DFT results

1. HgI2 [C2/m]: r2SCAN+D4 lattice energy (E_latt) 76.8 kJ mol⁻¹
2. rhombohedral Fe3O6Zn [R-3, #148]: r2SCAN+U density 5.39 g/cm3, formation energy ΔEcp relative to the most competing phases 80 meV per atom, electronic density of states at the Fermi level N(EF) 0.30 per eV per atom
3. Al2WO6 [P-31m]: r²SCAN G-modulus 185 GPa, Young modulus 452 GPa
4. tetragonal Br6K2Ni [P4/mnc, #128]: HSE theoretical direct band gap 0.98 eV
5. cubic BeSnV6 [Pm-3, #200]: GGA-PBE largest local moment 0.25 μB, saturation magnetic polarisation Js 0.23 T, absolute spin polarisation at the Fermi level 14 %, FM stabilisation energy against the most favourable competing order 5 meV per magnetic atom
6. GdY2H4 [P3m1]: r²SCAN density 5.23 g/cm3, formation energy ΔEcp relative to the most competing phases 49 meV per atom, cohesion energy 3.72 eV per atom, electronic density of states at the Fermi level N(EF) 0.34 per eV per atom
7. monoclinic B4CuLi2O10Pb2 [C2/c, #15]: r²SCAN theoretical E_gap 1.96 eV
8. HfVCo2 [Fm-3m]: r²SCAN bulk elastic modulus 174 GPa
9. Sr2MgPoO6 [R3]: r²SCAN E_f -2.21 eV per atom
10. triclinic Cd3Ga12O24V2 [P1, #1]: r2SCAN+U density 6.03 g/cm3, formation energy ΔEcp relative to the most competing phases 85 meV per atom
11. monoclinic CuFe2NaSe4 [Cm, #8]: r²SCAN maximal altermagnetic spin-splitting energy 0.33 eV, average AM spin splitting 0.080 eV, energy of the lowest non-altermagnetic order relative to the lowest altermagnetic order 0.3 meV per magnetic atom
12. monoclinic F6Rb3Y [P21/c, #14]: GGA-PBEsol theoretical E_gap 6.36 eV
13. tetragonal N2SrZn2 [I41/amd, #141]: r2SCANh E_f -0.40 eV per atom
14. orthorhombic Cr2CsNaS4 [Imma, #74]: GGA-PBE E_f -0.74 eV per atom
15. CsMnO4 [I41/amd]: r²SCAN volume 19.1 Å3/atom; vs experiment: CsMnO4 (Pnma): volume 19.32 Å³/atom (diffraction)
16. rhombohedral AlMg2NbO6 [R3, #146]: r²SCAN volume 10.2 Å3/atom